Q: What does CHGNet 0.3.0 (machine-learned potential) give for alpha′-Ag3In (space group Pm-3m, #221) (at 10 GPa)?
A: The atomic volume is 17 Å^3/atom.
Experiment gives Ag3In (Pm-3m) at ambient pressure a volume of 17.79 Å³/atom (diffraction).